- In$_{3}$AsS$_{3}$ (space group Cm), +1.5% uniaxial strain along [001]: DFT (r2SCAN) (remark: without LO-TO splitting) highest-frequency Γ mode without LO–TO splitting 343 cm⁻¹
- Ni$_{4}$YMg (space group F-43m): PBEsol+DMFT maximum long-time d-shell magnetic moment in the paramagnetic phase 0.100 Bohr magnetons, max. instantaneous d moment 0.993 Bohr magnetons, quasiparticle mass renormalisation 1.527
- Y$_{2}$O$_{2}$Te (space group I4/mmm): DFT-PBEsol theoretical direct band gap 2.223 eV
- AuNa$_{5}$O$_{2}$Te (space group P4/mmm): hybrid DFT (HSE06) theoretical band gap 2.37 eV
- InAl$_{2}$Co$_{6}$Hf$_{3}$ (space group Immm): MACE-MPA-0 (machine-learned potential) isotropic aggregate V$_{S}$ 2.903 km s⁻¹, Debye temperature from elastic wave velocities 399.5 K
- K$_{2}$RbCsI$_{4}$ (space group P2/m), at 2 GPa: DFT (r2SCAN) (remark: without LO-TO splitting) highest-frequency Γ mode without LO–TO splitting 142 cm⁻¹
- IrRbS$_{2}$ (space group R3m): PET-OMAD-S (machine-learned potential) minimum optical phonon frequency ω$_{min}$ at the Γ point (imaginary modes negative) 78.19 cm⁻¹, direction-averaged lattice contribution to the thermal conductivity at 300 K 11.94 W/m·K, phonon thermal conductivity perpendicular to the c-axis at 300 K 16.47 W/m·K, κ$_{L}$ along the c axis at 300 K 2.891 W/m·K, mean phonon thermal conductivity κ$_{ph}$ at 300 K, excluding phonon-isotope scattering 12.25 W/m·K
- NiAs-type SnPt (space group P6$_{3}$/mmc), +1.6% biaxial strain in the (11-20) plane: revTPSS mean atomic volume 20.3 A^3/atom [measured: unstrained SnPt (P63/mmc): volume = 19.91 Å³/atom (diffraction)]
- LaO$_{2}$ (space group C2/m): WC mean atomic volume 15.2 A^3/atom
- hexagonal SnFe$_{3}$, +2.4% biaxial strain in the (0001) plane, other dimensions held: DFT (r2SCAN) density of states within about 0.2 eV of the Fermi energy 0.543 states/eV per atom, spin polarization near the Fermi level -36.01 %, largest atomic spin magnetic moment 2.857 Bohr magnetons, strain energy E$_{s}$ 12.43 meV atom⁻¹, mean in-plane normal stress in the tension-positive convention 5.364 GPa [measured: unstrained SnFe3 (P63/mmc): ordered moment = 2.27 μB (single crystal, for Fe, 2 K, SQUID saturation magnetisation per Fe)]
- La$_{3}$KCs$_{2}$Se$_{6}$ (space group C2/m): DFT (r2SCAN) direction-averaged optical dielectric constant 4.764, n$_{∞}$ (orientational average) 2.183
- NbKO$_{3}$ (space group Amm2): HISS theoretical band gap 4.11 eV